{"formula": "Sc2MnGe2", "sg": "P4/mbm", "case": "Mo-for-Mn substitution (Mo_Mn), site fraction 1/6", "xc": "r2SCAN", "remark": "not the ground state", "substitution energy [eV]": 0.45}
{"formula": "FeRu4CoAl6", "sg": "Amm2", "xc": "HSE06", "remark": "not the ground state", "computed electronic band gap [eV]": 0.00}
{"formula": "Ag6Ga4Al2Se5S7", "sg": "P1", "xc": "PET-OMat-S+D3(BJ) (machine-learned potential)", "heat of formation [eV atom⁻¹]": -0.57}
{"formula": "InGaAl2S6", "sg": "R3", "case": "Sn-for-Al substitution (Sn_Al) (site 1 of 2), site fraction 1/6", "xc": "r2SCAN", "remark": "doubtful: the moment doesn't fit the electron count, so bands are partly filled on this k-mesh", "total spin moment m_s of the cell [Bohr magnetons]": 0.875, "largest single-site spin moment (m_max) [Bohr magnetons]": 0.203}
{"formula": "Ba2TiS3Se", "sg": "Immm", "xc": "HISS", "computed electronic band gap [eV]": 0.65}
{"formula": "Au4InSn2", "sg": "Pbam", "xc": "HSE06", "remark": "doubtful", "density of electronic states g(E) within roughly 0.4 eV on either side of the Fermi level [states/eV per atom]": 0.268}
{"formula": "Ag4Mn3Te8", "sg": "R-3m", "case": "Bi substituting for Mn, 1 in 6", "xc": "PBEsol", "substitution energy [eV]": 0.37}
{"formula": "Mg4Pd5Au", "sg": "P4/mmm", "case": "(1 1 0)-oriented surface, 6.8 Å thick", "xc": "HSE03", "remark": "doubtful: it includes the strain energy of another functional's geometry", "surface energy [J m-2]": 1.08}
{"formula": "epsilon-trinickel nitride", "case": "neutral N self-interstitial (N_i), 24-atom supercell, N-rich conditions", "xc": "PBEsol", "ΔE_f [eV]": 1.57}
{"formula": "zinc titanium nitride", "sg": "I-42d", "case": "neutral missing Zn atom (V_Zn), pure-element reservoirs, 40-atom supercell", "xc": "AM05", "remark": "doubtful: it includes the strain energy of another functional's geometry", "ΔE_f [eV]": 5.31}
{"formula": "hedyphane (Ca2Pb3As3O12Cl)", "xc": "r2SCAN", "compression modulus [GPa]": 67}
{"formula": "Ca3Ir4Sn4", "sg": "I-43m", "case": "(0 0 1)-oriented surface, 8.0 Å thick", "xc": "PBEsol", "work function φ [eV]": 4.35}
{"formula": "Sn2GeSi3N8", "sg": "Cc", "xc": "MACE-MPA-0 (machine-learned potential)", "compression modulus [GPa]": 155}
{"formula": "La3IrNi2Zn3", "case": "(10-10) film, thickness t ≈ 12 Å (ordered-cell indices)", "xc": "HSE06", "density of electronic states g(E) within roughly 0.2 eV on either side of the Fermi level [states/eV per atom]": 0.574}
{"formula": "MnIrCoPb", "sg": "Imm2", "xc": "PBEsol", "compression modulus [GPa]": 186}
{"formula": "ferrous sulphate", "sg": "Pmn21", "case": "neutral missing O atom (V_O) (site 1 of 3), 24-atom supercell", "xc": "HSE06", "remark": "not the ground state", "average outward relaxation of the first-neighbor shell around the defect [angstrom]": -0.140, "maximum host-atom displacement [angstrom]": 0.245}
{"formula": "Pb7Se6Te", "sg": "C2/m", "case": "(0 0 1)-oriented surface, 9.6 Å thick", "xc": "PBEsol", "surface energy [J m-2]": 0.33}
{"formula": "Bi2S2Se", "sg": "Immm", "case": "(1 0 0)-oriented surface, 12.2 Å thick", "xc": "HSE06", "remark": "doubtful: the cells may differ in a second way, such as a distortion that only some of them made, so their differences needn't come from the stated change", "computed E_g^dir [eV]": 1.926}
{"formula": "Y2AuAg3", "sg": "P4mm", "xc": "r2SCAN", "density of electronic states g(E) within roughly 0.4 eV on either side of the Fermi level [states/eV per atom]": 0.342}
{"formula": "V6GaPd", "sg": "Pm-3", "xc": "PBEsol", "density of electronic states g(E) within roughly 0.4 eV on either side of the Fermi level [states/eV per atom]": 1.347}
{"formula": "RbAuCdS2", "sg": "Pcca", "case": "(001) surface, 10.4 Å film", "xc": "PBEsol", "CBM depth below vacuum [eV]": 3.06}
{"formula": "ordered MoSe1.5Te0.5", "sg": "P2/m", "case": "sheet, 3 layers thick", "xc": "rev-vdW-DF2", "remark": "doubtful", "valence band maximum below the vacuum level [eV]": 5.26}
{"formula": "Ru2CuAl3", "sg": "P4/nmm", "case": "(1 0 0)-oriented surface, 4.2 Å thick", "xc": "HSE06", "remark": "doubtful: it includes the strain energy of another functional's geometry", "surface energy [J m-2]": 2.09}
{"formula": "palladium phosphide sulfide", "sg": "Pbcn", "expt.": "a = 13.304, b = 5.678, c = 5.693 Å (on the paper's own axes), density 5.13 g/cm³ (single crystal, directly measured)", "xc": "HSE06+D3", "a [angstrom]": 13.64, "lattice constant b [angstrom]": 5.646, "unit-cell edge length c [angstrom]": 5.667, "density ρ [g/cm3]": 5.156, "average nearest-neighbor distance [angstrom]": 2.160, "mean interlayer d-spacing [angstrom]": 6.822}